Simulation summary

GaAlN2 [Cm], +1% uniaxial strain along [010] by PBEsol+D3(BJ) => calculated E$_{g}$^dir 2.974 eV
CdPSe$_{3}$ [#148], -2% (0001) biaxial strain by r2SCAN+D3(BJ) => calculated E$_{g}$^dir 2.154 eV
MgZrTiO5 [Amm2], +4.5% shear strain between [100] and [010] by SCAN => calculated E$_{g}$^dir 3.494 eV
ordered SnS$_{0.75}$Se$_{0.25}$ [#44], [100] axis strained by -3%, remaining dimensions unchanged by mBJ => calculated E$_{g}$^dir 0.581 eV [experimental value: SnS0.75Se0.25 (alloy, orthorhombic, Pnma): smallest direct gap 1.2 eV (film, UV-Vis transmission)]
YTaO$_{4}$ [#115] by GGA-PBE => calculated E$_{g}$^dir 2.921 eV [experimental value: YTaO4 (C2/c): optical gap 5.0 eV (single crystal, absorption edge from Tauc plots of polarized transmittance)]
ZrSiC$_{2}$ [#186], -0.75% [0001] uniaxial strain by optB88-vdW => calculated E$_{g}$^dir 0.941 eV
Mg$_{2}$SnSiN$_{4}$ [#82], [001] axis strained by +1.6%, remaining dimensions unchanged by HSE06@PBE => calculated E$_{g}$^dir 3.389 eV
ZnSiN$_{2}$ [#160] by HSE => calculated E$_{g}$^dir 1.982 eV
B$_{2}$AlP$_{2}$As [#156] by GW (G₀W₀@PBE) => calculated E$_{g}$^dir 2.358 eV
P$_{4}$O$_{3}$S$_{3}$ [#5] by PBE+D3 => calculated E$_{g}$^dir 2.390 eV
CdSnZn$_{2}$O$_{4}$ [#12], using the MgSnZn$_{2}$O$_{4}$ cell parameters by DFT-LDA => calculated E$_{g}$^dir 1.295 eV
InGa$_{2}$AlP$_{4}$ [#8], +2% (010) biaxial strain by HSE06@PBE => calculated E$_{g}$^dir 1.841 eV
BeZn3Se4 [R3m] by GGA-PBEsol => calculated E$_{g}$^dir 1.648 eV
ordered In$_{0.25}$Ga$_{0.75}$Se [#156], +1.5% [11$\bar{2}$0] uniaxial strain by PBE+D3 => calculated E$_{g}$^dir 0.385 eV
ordered Mg$_{0.5}$Zn$_{0.5}$O [#166] by GGA-PBE => calculated E$_{g}$^dir 2.739 eV [experimental value: Mg0.5Zn0.5O (alloy, P63mc): band gap 4.5 eV (film)]
Mg3Sb2 [P-3m1], -0.8% uniaxial strain along [0001] by PBEsol0 => calculated E$_{g}$^dir 2.231 eV
Al4PAs3 [P3m1] by GGA-PBE => calculated E$_{g}$^dir 1.712 eV
SiO2 [P6422], +1.6% biaxial strain in the (0001) plane, other dimensions held by HSE06@PBE => calculated E$_{g}$^dir 7.543 eV [experimental value: unstrained SiO2 (P42/mnm): optical gap 8.75 eV (single crystal, 290 K, optical absorption threshold)]
Se [#152] by HSE => calculated E$_{g}$^dir 1.145 eV [experimental value: smallest direct gap 1.95 eV (at an unstated temperature)]
AlNO$_{4}$ [#82] by GLLB-SC => calculated E$_{g}$^dir 9.879 eV
argutite (GeO$_{2}$) by HSEsol => calculated E$_{g}$^dir 2.995 eV [experimental value: band gap 4.6 eV (rutile, single crystal, spectroscopic ellipsometry)]
MgSiO3 [R3c], -2.4% uniaxial strain along [1-100] by HSE06@PBE => calculated E$_{g}$^dir 7.649 eV [experimental value: unstrained MgSiO3 (enstatite, Pbca): band gap 8.8 eV (300 K, normal-incidence specular reflectance)]
LaSc2LuO6 [R3], on the lattice of LaSc2BiO6 by GGA-PBE => calculated E$_{g}$^dir 4.077 eV
Mo₂SSeTe₂ [Cm] by rVV10 => calculated E$_{g}$^dir 0.771 eV